Simulation summary

We ran PBE on TiAlAs (Fdd2) and found that its V/N is 16.0 Å^3/atom.
We ran PBE+D3 on ordered Zn0.75Hg0.25S (P-43m) and found that its V/N is 20.9 Å^3/atom.
When Li4Ge4Ta3NbO20 (Pm) is calculated with SevenNet-l3i5 (machine-learned potential), the V/N is 12.7 Å^3/atom.
We ran PW91 on ordered Zn0.75Cd0.25Te (P-43m) and found that its V/N is 30.7 Å^3/atom.
When manganese disulfide (Pa-3) is calculated with SevenNet-l3i5 (machine-learned potential), the V/N is 14.0 Å^3/atom.
We ran GFN1-xTB (tight binding) on SnSi5 (Amm2) and found that its V/N is 23.3 Å^3/atom.
When ordered Sn0.5Ge0.5Se (Cm) is calculated with PBEsol, the V/N is 24.0 Å^3/atom.
When MgZn2O3 (Cm) is calculated with AM05, the V/N is 12.0 Å^3/atom.
When Pd4Ni2SnGe2 (Pm) is calculated with MACE-MPA-0 (machine-learned potential), the V/N is 15.1 Å^3/atom.
When Zn2CdHgSe4 (P-42m) is calculated with Stillinger-Weber (force field), the V/N is 25.2 Å^3/atom.
Experimentally, PdSe2 (Pbca) has a volume of 21.20 Å³/atom (diffraction). We ran PET-OMAD-S (machine-learned potential) on cubic palladium diselenide and found that its V/N is 19.4 Å^3/atom.
When Hf3ZrS5Se3 (Pm) is calculated with PET-MAD-S 1.6+D3(BJ) (machine-learned potential), the V/N is 23.5 Å^3/atom.
When ordered Ge0.5Si0.5O2 (C222_1) is calculated with PBEsol, the V/N is 14.6 Å^3/atom.
When MgZn2Si3N6 (Cm) is calculated with r²SCAN+rVV10, the V/N is 10.5 Å^3/atom.
Experimentally, Te (P3121) has a volume of 33.94 Å³/atom (diffraction). We ran PBEsol on tellurium (Pm-3m) and found that its V/N is 31.3 Å^3/atom.
We ran PBEsol on half-Heusler MgCuBi (F-43m) and found that its V/N is 21.2 Å^3/atom.
In experiments on CuGaS2 (I-42d), the volume is 18.75 Å³/atom (diffraction). We ran PBE on chalcopyrite copper gallium sulfide and found that its V/N is 19.2 Å^3/atom.
We ran EAM (force field) on TaW (P2/m) and found that its V/N is 16.8 Å^3/atom.
When Ta2N2SeS (P4mm) is calculated with PET-OMat-S (machine-learned potential), the V/N is 13.5 Å^3/atom.
We ran r²SCAN+D3(BJ)-ATM on chalcopyrite CdGeAs2 (I-42d) and found that its V/N is 24.9 Å^3/atom.
When AlGa2PAs2 (Imm2) is calculated with SevenNet-l3i5 (machine-learned potential), the V/N is 22.6 Å^3/atom.
When FeNi (P4/mmm) is measured, the volume is 11.49 Å³/atom (diffraction). We ran SevenNet-0 (machine-learned potential) on tetrataenite (FeNi) and found that its V/N is 11.3 Å^3/atom.
When ordered Ga0.5Al0.5Sb (P-4m2) is calculated with PET-MAD-S 1.6 (machine-learned potential), the V/N is 29.2 Å^3/atom.
When InGaAsSb (P3m1) is calculated with PBE, the V/N is 30.0 Å^3/atom.